Simulation summary

## HfGeO4 (hafnium germanate) (C2221, No. 20)
PBEsol results
formation enthalpy: -2.52 eV/atom

## La2GaGe3 (lanthanum gallium germanide) (C2, No. 5)
r2SCAN results
lattice constant a: 6.304 Å
unit-cell parameter b: 14.37 Å
c: 4.381 Å
crystal density: 6.580 g/cm^3
mean NN distance: 2.692 Å
average bond length from Ge to its 3 closest atoms: 2.493 Å

## Y3Sc2InN6 (yttrium scandium indium nitride) (P3m1, No. 156)
HSE06 results
calculated energy band gap: 1.42 eV

## ZrSe2Br2 (C2/m, No. 12), under biaxial strain of -2.4% in the (001) plane
r²SCAN+D3(BJ) results
calculated min. direct gap: 1.437 eV

## α-copper indium diselenide, under 2 GPa
HSE06 results
calculated min. direct gap: 0.832 eV
experiment: CuInSe2 (chalcopyrite, I-42d) at ambient pressure: band gap = 0.98 eV

## cubic barium disilicide, under biaxial strain of -2% in the (111) plane
HISS results
calculated min. direct gap: 0.485 eV
energy relative to the unstrained structure: 9.735 meV atom⁻¹
⟨σ∥⟩ (tension positive): -3.230 GPa
experiment: BaSi2 (Pnma): smallest direct gap = 1.39 eV (film, 500 nm, 295 K, direct absorption edge from photocurrent spectrum)

## CaPt2SiGe (I4mm, No. 107)
PBEsol results
density of states within about 0.2 eV of the Fermi energy: 0.512 states/eV per atom
C11: 175.9 GPa
C12: 56.86 GPa
C13: 101.1 GPa
C33: 190.9 GPa
C44: 44.77 GPa

## Hf2VW (Fm-3m)
r2SCAN results
remark: doubtful
volume: 18.5 A^3/atom